hexagonal LaRbO₂ (P6₃/mmc, No. 194), lattice fixed to that of KLaO₂
functional: r²SCAN+D4
ε_s: 15

SrMg5As4 (P-3m1)
functional: vdW-DF
calculated lowest direct bandgap: 1.108 eV

trigonal Ag₂SrBaAs₂ (P3̄m1, No. 164)
functional: TASK
electron effective mass: 0.07 mₑ

tetragonal SrCs₂F₄ (I4/mmm, No. 139)
functional: WC
calculated lowest direct bandgap: 5.817 eV

trigonal Al₂ZnAu₂La (P3̄m1, No. 164)
functional: r²SCAN
electron-phonon resistivity at 300 K: 35 μΩ-cm

HfZrIn (P63/mmc)
functional: BEEF-vdW
enthalpy of formation: -0.1 eV per atom

Zr3Cu2 (I4/mmm)
functional: PBEsol
bulk modulus B: 117 GPa

monoclinic Ga₂AlInO₆ (Cm, No. 8)
functional: HSE06
lattice parameter a: 12.43 Å
unit-cell parameter b: 3.091 Å
cell parameter along the c axis: 5.913 Å
volumetric mass density: 5.670 g/cm^3
nearest-neighbor distance averaged over all atoms: 1.876 Å
lattice angle β of the conventional cell: 103.3 °

hexagonal ordered Ba₀.₇₅Ca₀.₂₅ (P6̄m2, No. 187)
functional: HISS
minimum optical phonon frequency ω_min at the Γ point (imaginary modes negative): 18.35 cm-1

tetragonal MoWNbTa (P4mm, No. 99)
functional: r²SCAN
phonon contribution to the basal-plane electrical resistivity at 300 K: 4.980 μΩ-cm
300 K lattice-scattering resistivity along c: 5.284 μΩ-cm
electron-phonon coupling parameter: 0.276
electron mean free path λ (300 K): 15.14 nm

tetragonal CaRbCsH₄ (I4mm, No. 107)
functional: r²SCAN
minimum optical phonon frequency ω_min at the Γ point (imaginary modes negative): 53.79 cm-1
orientationally averaged electronic relative permittivity ε_r,∞: 2.907
directionally averaged long-wavelength refractive index: 1.705
n_e − n_o: -0.014

orthorhombic CdSr₂AsSb (Cmc2₁, No. 36), +1.5% biaxial strain parallel to (010), zero out-of-plane strain
functional: r²SCAN
total energy per atom referenced to zero strain: 4.281 meV/atom
average in-plane stress (tensile positive): 1.401 GPa

HgGa2SeTe3 (P1)
functional: PBEsol
hole eff. mass (directional harmonic avg.): 0.161 mₑ
isotropic shear modulus μ (Hill approximation): 17.95 GPa
aggregate Young's modulus Y (VRH): 45.30 GPa
Voigt-Reuss-Hill Poisson ratio ν_VRH: 0.262
longitudinal sound speed in the polycrystalline material: 2.956 km s⁻¹

monoclinic Mg₈SeSTe₆ (Pm, No. 6)
functional: HSE06
enthalpy of formation: -1.1 eV per atom

tetragonal CdRb₂F₂Cl₂ (I4/mmm, No. 139)
functional: r²SCAN+D4
enthalpy of formation: -2.4 eV per atom

hexagonal TiAs (titanium arsenide) (P6̄m2, No. 187), -2% (0001) biaxial strain
functional: LDA
total magnetic moment per atom: 0.3 μ_B/atom

rhombohedral Nb₂InC (niobium indium carbide) (R3̄m, No. 166)
functional: r²SCAN
calculated energy band gap: 0.0 eV
measured: Nb2InC (P63/mmc): band gap = 0 eV (a metal, no gap)

tetragonal barium peroxide
functional: r²SCAN
enthalpy of formation: -2.1 eV per atom
measured: formation enthalpy = -629.7 kJ/mol (298 K)

FeGe2 (I4/mcm), -0.8% uniaxial strain along [001]
functional: PBEsol
density of states within about 0.2 eV of the Fermi energy: 0.476 states/eV per atom
spin polarization near E_F: -25.29 %
largest single-site spin moment (m_max): 1.190 Bohr magnetons
total energy per atom referenced to zero strain: 0.741 meV/atom
longitudinal stress in uniaxial tension (+) or compression (−): -2.175 GPa
measured: unstrained FeGe2 (I4/mcm): ordered moment = 1.2 μB (for Fe)

L12 trinickel aluminide, +2% strain applied along the [001] axis
functional: HSE06
calculated energy band gap: 0.0 eV
measured: unstrained Ni3Al (Cu3Au type, Pm-3m): band gap = 0 eV (a metal, no gap)

trigonal SnHf₂SSe₅ (P3m1, No. 156), +0.8% strain applied along the [112̄0] axis
functional: rVV10
volume: 26 Å³/atom

TaIrSi (F-43m)
functional: PBEsol
remark: without LO-TO splitting
maximum zone-center phonon frequency (no LO-TO splitting): 287 cm-1

rhombohedral Tl₂MgCaCl₆ (R3̄, No. 148)
functional: r²SCAN+rVV10+SOC
volume: 26 Å³/atom

tetragonal MgCaSe₂ (P4/mmm, No. 123)
functional: MS2
calculated energy band gap: 1.8 eV